How well do first-principles methods describe Ba2(H2PO3)2(C2O4) (C2/c)?

Volume. Calculations give 12.2 Å³/atom with r2SCAN+rVV10. Measurements give 12.33 Å³/atom (120 K, diffraction).